DFT results

CsMnNbO4 (I-4) was studied in r²SCAN+U, where its donor d-state share of the VB top or acceptor d-state share of the CB bottom (whichever is smaller) equals 2 %.
MnPSc (P6_3mc, No. 186) was studied in r²SCAN, where its V/N equals 15.7 A^3/atom.
RhSeI (P3m1) was studied in rev-vdW-DF2, where its V/N equals 24.0 A^3/atom.
CoMoO6Te (P2_12_12, No. 18) was studied in r²SCAN+rVV10, where its enthalpy of formation equals -1.59 eV atom⁻¹.
lead tungsten oxide (I4_1/amd, No. 141) (compare: structure) was studied in DFT-LDA, where its LDA equilibrium volume equals 16.53 A^3/atom and its E_f (LDA) equals -2.083 eV atom⁻¹. When PbWO4 (I41/a) is measured, the volume is 14.89 Å³/atom (diffraction) and the formation enthalpy is -1121 kJ/mol (298 K, Kubaschewski's thermochemical tables).
Mg2CoWO6 (R3) was studied in r²SCAN+U, where its calculated smallest direct gap equals 2.89 eV.
Within GGA-PBEsol, RbAu3Se2 (P-3m1) is found to have a magnetic moment per atom of 0.00 Bohr magnetons per atom.
Within an optimally tuned hybrid (PBE-based, with a spin-orbit correction), HfO6Sn2 (Pnnm, No. 58) is found to have a calculated difference between the minimum direct gap and the fundamental gap with the optimally tuned hybrid functional of 0.00 eV.
CuI2Na4O2 (Ibam, No. 72) was studied in the learned potential PET-MAD, at its own relaxed structure and not DFT's, where its equilibrium volume predicted by a machine-learned interatomic potential equals 23.78 A^3/atom, its MLIP formation energy (MLIP-relaxed structures) equals -1.269 eV atom⁻¹ and its MLIP energy above competing phases (MLIP-relaxed structures) equals 84 meV per atom.
Within r²SCAN, FeNi4P (Cmcm) is found to have a maximum local moment m_max of 2.88 Bohr magnetons, a μ_0M of 0.67 T, a magnitude of the spin polarisation of the Fermi-level density of states of 44 % and an energy gain of the FM state over the most stable alternative spin configuration of 64 meV per magnetic atom.
SrPdZrSe3 (Cmcm) was studied in HSE, where its calculated band gap E_g equals 0.25 eV.
Ca3Cl2Fe2O5 (Cmme, No. 67) was studied in r²SCAN+U, where its D_calc equals 3.66 g/cm^3 and its energy above the convex hull of competing phases equals 15 meV per atom.
Within r²SCAN+U+rVV10, Cl4CsTi (P4/mmm, No. 123) (remark: the magnetic order is undecided) is found to have a magnetic moment per atom of 0.00 Bohr magnetons per atom.
Within r²SCAN+U, GaLa2MnO6 (P2_1/c, No. 14) is found to have a magnetic moment per atom of 0.40 Bohr magnetons per atom.
Within r²SCAN+U, Cl6CrK2 (Fm-3m, No. 225) is found to have a D_calc of 2.48 g/cm^3 and an energy above the convex hull of competing phases of 54 meV per atom.
BiMg7 (Fm-3m, No. 225) was studied in r²SCAN+rVV10, where its enthalpy of formation equals -0.04 eV atom⁻¹.
Within r²SCAN+D4, GeSe3Ti (Pnma, No. 62) is found to have an enthalpy of formation of -0.88 eV atom⁻¹.
Pb2Rb2S3 (C2/c, No. 15) was studied in GGA-PBE, where its enthalpy of formation equals -0.81 eV atom⁻¹.
Ruddlesden-Popper Mo2O7Sr3 (I4/mmm, No. 139) was studied in r²SCAN, where its maximum local moment m_max equals 0.87 Bohr magnetons, its μ_0M equals 0.01 T, its magnitude of the spin polarisation of the Fermi-level density of states equals 26 % and its energy gain of the FM state over the most stable alternative spin configuration equals -136 meV per magnetic atom.
K2MnP (P4/nmm, No. 129) was studied in r²SCAN, where its enthalpy of formation equals -0.48 eV atom⁻¹.
MgNa2Ni6O14 (C2, No. 5) was studied in r²SCAN+rVV10, where its magnetic moment per atom equals 0.00 Bohr magnetons per atom.
Within r²SCAN, Mn4Pt5Ga2 (P4mm) is found to have a calculated band gap E_g of 0.00 eV.
Within r²SCAN, CuLiMn3P3 (Pmn2_1, No. 31) is found to have a D_calc of 4.09 g/cm^3, an energy above the convex hull of competing phases of 56 meV per atom, an atomisation energy per atom of 3.67 eV atom⁻¹ and a total DOS at the Fermi energy of 0.30 per eV per atom.
orthorhombic perovskite cesium strontium chloride was studied in HSE, where its calculated smallest direct gap equals 6.63 eV.
Pd2SrZn (R-3m, No. 166) was studied in r²SCAN, where its magnetic moment per atom equals 0.00 Bohr magnetons per atom.
Cl2CuFRb (I4/mcm, No. 140) was studied in r²SCAN, where its maximum local moment m_max equals 0.61 Bohr magnetons, its μ_0M equals 0.00 T and its energy gain of the FM state over the most stable alternative spin configuration equals -115 meV per magnetic atom.
GdI2O4Re (I-4m2, No. 119) was studied in r²SCAN+rVV10, where its enthalpy of formation equals -1.96 eV atom⁻¹.
KOH·2H2O (P4mm, No. 99) was studied in r²SCAN+rVV10, where its D_calc equals 1.96 g/cm^3, its energy above the convex hull of competing phases equals -5 meV per atom and its atomisation energy per atom equals 3.61 eV atom⁻¹.
Ta8TeTi (P4/nmm, No. 129) (compare: mixture) was studied in RPBE, where its V_0 (RPBE) equals 20.83 A^3/atom and its RPBE formation energy equals -0.115 eV atom⁻¹.
Within r²SCAN, AgLiS (Fddd, No. 70) is found to have a V/N of 18.8 A^3/atom.
MnNiS2 (R3m, No. 160) was studied in r²SCAN+rVV10, where its maximum local moment m_max equals 3.90 Bohr magnetons, its μ_0M equals 0.50 T, its magnitude of the spin polarisation of the Fermi-level density of states equals 62 % and its energy gain of the FM state over the most stable alternative spin configuration equals 14.1 meV per magnetic atom.
Fe4O5 (Cmcm, No. 63) was studied in PBE+U, where its D_calc equals 5.37 g/cm^3.